Simulation summary

According to PBE, cubic Y$_{3}$Au$_{3}$Sb$_{4}$ (I$\bar{4}$3d) has a density ρ of 9.07 g/cm3 and a cohesion energy of 4.08 eV per atom. Measurements on it find a density of 9.35 g/cm³ (directly measured density).
At the r2SCAN level, rhombohedral Li$_{2}$CdGe (R$\bar{3}$m) shows a density ρ of 4.92 g/cm3, an energy above the convex hull of competing phases of 43 meV/atom, a cohesion energy of 2.31 eV per atom and an electronic DOS g(E$_{F}$) of 0.14 per eV per atom.
At the r2SCAN level, tetragonal Pt$_{2}$AuCd$_{3}$ (P4/mmm) shows a formation enthalpy of -0.33 eV per atom.
At the PBE level, monoclinic NiHfTa$_{2}$O$_{8}$ (P2) shows a density ρ of 8.55 g/cm3, an energy above the convex hull of competing phases of 38 meV/atom and a cohesion energy of 6.99 eV per atom.
According to r2SCAN, rhombohedral Li$_{6}$TlNbO$_{6}$ (R$\bar{3}$m) has a mean atomic volume of 10.2 Å³/atom.
At the r2SCAN+rVV10 level, Ba2YInSe5 (P-1) shows a mean atomic volume of 30.2 Å³/atom. As measured, Ba2YInSe5 (Cmc21) has a volume of 29.37 Å³/atom (153 K, diffraction).
According to diffusion Monte Carlo on cohesion (with LDA's fixed nodes, against r2SCAN+rVV10), anti-bixbyite beryllium phosphide has a diffusion Monte Carlo correction to the cohesive energy of -0.43 eV per atom.
According to r2SCAN+rVV10, triclinic LiLu$_{5}$Se$_{8}$ (P$\bar{1}$) has a net magnetic moment μ of 0.00 μB per atom.
According to r2SCAN, tetragonal NaBiV$_{2}$O$_{6}$ (P4mm) has a net magnetic moment μ of 0.20 μB per atom.
At the the free ion's multiplets level, cubic ytterbium orthovanadate (YbVO$_{4}$) (F$\bar{4}$3m) shows an effective paramagnetic moment μ$_{eff}$ of the isolated f-electron ion at 300 K of 4.5 Bohr magnetons.
According to r2SCAN, tetragonal YCd$_{2}$ (P4/nmm) has a formation enthalpy of -0.34 eV per atom.
According to r2SCAN+rVV10, Ca2MnPCl3 (P3m1) has a formation enthalpy of -2.13 eV per atom.